Simulation summary

At the DFT-LDA level, AlBN4Y2 (space group P-6m2) (remark: doubtful: it includes the strain energy of another functional's geometry) shows a formation energy of -0.7 eV/atom.
At the SevenNet-0 (machine-learned potential) level, AsCo3 (space group Pm-3n) shows a formation energy of 0.0 eV/atom.
At the BLYP level, BiGeLiSe3 (space group P3m1) (P3m1 ordering, 50% unlike pairs) shows a formation energy of -0.6 eV/atom.
According to SevenNet-0 (machine-learned potential), MgIn2N (space group P63/mmc) has a formation energy of 0.3 eV/atom.
At the vdW-DF2 level, CaCoRuSiGe (space group P4mm) shows a formation energy of -0.5 eV/atom.
At the DFT (PBEsol) level, CuGe2La2Pd (space group P-6m2) shows a formation energy of -0.8 eV/atom.
At the DFT (PBEsol) level, Au5Co2Si (space group Pbam) shows a formation energy of 0.1 eV/atom.
At the DFT (PBEsol) level, AlCo3Mn4 (space group Immm) shows a formation energy of 0.0 eV/atom.
In the lab, Ga2Ru (Fddd) shows a formation enthalpy of -123 kJ/mol (powder, high-temperature direct synthesis calorimetry). At the SCAN level, Ga2Ru (space group P4/mmm) (remark: doubtful: it includes the strain energy of another functional's geometry) shows a formation energy of -0.3 eV/atom.
According to DFT (PBEsol), CoNi4Pd (space group C2/m) has a formation energy of 0.0 eV/atom.
At the DFT (PBEsol) level, BNi6Sc2 (space group Fm-3m) shows a formation energy of -0.5 eV/atom.
According to r2SCAN meta-GGA, K2Li2O4Rh (space group C2/m) (remark: doubtful: it includes the strain energy of another functional's geometry) has a formation energy of -1.6 eV/atom.
According to HSE06 hybrid DFT, LiRuPb2O6 (space group R3) (remark: doubtful: it includes the strain energy of another functional's geometry) has a formation energy of -1.1 eV/atom.
According to vdW-DF, Fe2GeZr (space group Fm-3m) has a formation energy of -0.2 eV/atom.
At the optB86b-vdW level, Co3GaMn5Nb3 (space group P3m1) (remark: doubtful: it includes the strain energy of another functional's geometry) shows a formation energy of -0.2 eV/atom.
According to HSE06 hybrid DFT, GaIrTaTc (space group P42/mmc) (remark: doubtful: it includes the strain energy of another functional's geometry) has a formation energy of -0.7 eV/atom.
According to HSE06 hybrid DFT, B3In2P4Sb (space group Cm) (remark: doubtful: it includes the strain energy of another functional's geometry) has a formation energy of 0.0 eV/atom.
At the PET-OMat-S (machine-learned potential) level, Cl6Hf2Rb (space group P-31m) shows a formation energy of -1.7 eV/atom.
At the HSE06 hybrid DFT level, Cd2SiTe4 (space group I-42m) shows a formation energy of -0.4 eV/atom.
At the WC level, BiNbO6Pb2 (space group C2/m) shows a formation energy of -1.8 eV/atom.
At the DFT (PBEsol) level, LuMgF5 (space group C2/c) shows a formation energy of -3.8 eV/atom.
At the MS1 level, BaLa4Y4 (space group I4/mmm) (remark: doubtful: it includes the strain energy of another functional's geometry) shows a formation energy of 0.1 eV/atom.
At the HSE06 hybrid DFT level, ZrTiNi2Si2 (space group P-4m2) shows a formation energy of -0.8 eV/atom.
According to DFT (PBEsol), Ba3RuS6 (space group R-3c) has a formation energy of -1.2 eV/atom.
At the OFR2 level, HfTi7B4N4 (space group Cm) (remark: doubtful: it includes the strain energy of another functional's geometry) shows a formation energy of -1.5 eV/atom.
At the SevenNet-0 (machine-learned potential) level, AgAuGa2La (space group P4/nmm) shows a formation energy of -0.5 eV/atom.
At the r2SCAN meta-GGA level, AuCu2Ni3Sn2 (space group Amm2) shows a formation energy of 0.0 eV/atom.
At the SCAN level, C5Si2Ti2W (space group R3m) (remark: doubtful: it includes the strain energy of another functional's geometry) shows a formation energy of 0.0 eV/atom.
At the DFT (PBEsol) level, Cd4O5Sr (space group C2/m) shows a formation energy of -1.4 eV/atom.
According to DFT-LDA, HgZnSSe (space group P63mc) (remark: doubtful: it includes the strain energy of another functional's geometry) has a formation energy of -0.5 eV/atom.
At the DFT (PBEsol) level, AlCNb2 MAX phase (space group P63/mmc) shows a formation energy of -0.6 eV/atom.
According to DFT (PBEsol), AlBr6Ca (space group Fm-3m) has a formation energy of -1.3 eV/atom.